Computed values

According to HSE06, AgAlSSe (110) (space group I2<sub>1</sub>2<sub>1</sub>2<sub>1</sub>, no. 24) (S-terminated, with AgAl beneath, from the bulk band edges) has a VBM depth below vacuum of 6.6 eV.
At the r²SCAN+rVV10 level, C<sub>18</sub>H<sub>16</sub>CdN<sub>14</sub>O<sub>2</sub> (01-1) (space group P-1, no. 2) (H<sub>2</sub>N-terminated, with HN beneath, from the bulk band edges) shows a VBM depth below vacuum of 6.4 eV.
At the r²SCAN+rVV10 level, C<sub>4</sub>H<sub>14</sub>MnN<sub>8</sub>O<sub>6</sub> (010) (space group P-1, no. 2) (terminated by O (out of HO), with H (out of HO) and H beneath, from the bulk band edges) shows a VBM depth below vacuum of 5.5 eV.
Experiment gives Br3CsPb (perovskite, Pnma) an ionisation energy of 5.5 eV (film, ultraviolet photoelectron spectroscopy). At the r²SCAN+rVV10 level, orthorhombic Br<sub>3</sub>CsPb (001) (space group Pnma, no. 62) (terminated by half a layer of Br, with Pb beneath, from the bulk band edges) shows a VBM depth below vacuum of 6.6 eV.
At the HSE06 level, CuIrS<sub>4</sub>Sn (101) (space group Imma, no. 74) (terminated by half a layer of Sn, with Cu beneath, from the bulk band edges) shows a VBM depth below vacuum of 5.5 eV.
At the HSE06 level, the (001) surface of Mg3Ta2O8 (space group C2/c) (ending in Mg over O, from the bulk band edges) shows a VBM depth below vacuum of 8.5 eV.
According to HSE06, ordered Ga<sub>0.5</sub>Al<sub>0.5</sub>N (101) (space group I-42d, no. 122) (terminated by half a layer of N, with Ga beneath, from the bulk band edges) has a VBM depth below vacuum of 7.3 eV.
According to HSE06, the (10-11) surface of KGdS2 (space group R-3m) (ending in half a plane of K over S, from the bulk band edges) has a VBM depth below vacuum of 5.1 eV.
According to HSE06, As<sub>4</sub>Ca<sub>3</sub> (130) (space group Fdd2, no. 43) (terminated by half a layer of As, with 2 Ca (out of 3 Ca) and 2 As beneath, from the bulk band edges) has a VBM depth below vacuum of 4.2 eV.
At the r2SCAN level, pyrite-type FeSe<sub>2</sub> (100) (Se-terminated, with Fe beneath, from the bulk band edges) shows a VBM depth below vacuum of 5.2 eV.
According to r2SCAN, ordered AgAlSe<sub>1.5</sub>S<sub>0.5</sub> (20-1) (space group C2, no. 5) (Se-terminated, with Al beneath, from the bulk band edges) has a VBM depth below vacuum of 6.2 eV.
At the r2SCAN level, the (011) surface of ZnAu2F8 (space group P21/c) (ending in F over F, Au, F and F, from the bulk band edges) shows a VBM depth below vacuum of 9.6 eV.
At the HSE06 level, ordered Mg<sub>0.25</sub>Zn<sub>0.75</sub>S (010) (space group Pm, no. 6) (MgZnS<sub>2</sub>-terminated, with Zn<sub>2</sub>S<sub>2</sub> beneath, from the bulk band edges) shows a VBM depth below vacuum of 6.6 eV.
At the r²SCAN+U level, O<sub>4</sub>WY (010) (space group Cmmm, no. 65) (O-terminated, with YWO<sub>2</sub> beneath, from the bulk band edges) shows a VBM depth below vacuum of 6.1 eV.
At the HSE06 level, CuIrS<sub>4</sub>Si (101) (space group Imma, no. 74) (Si-terminated, with Cu beneath, from the bulk band edges) shows a VBM depth below vacuum of 5.8 eV.
According to HSE06, the (12-1) surface of BeAlSiO4(OH) (space group P21/c) (ending in Be (out of BeO3) over 2 O, BeH, 3 O (out of BeO3) and O, from the bulk band edges) has a VBM depth below vacuum of 8.7 eV.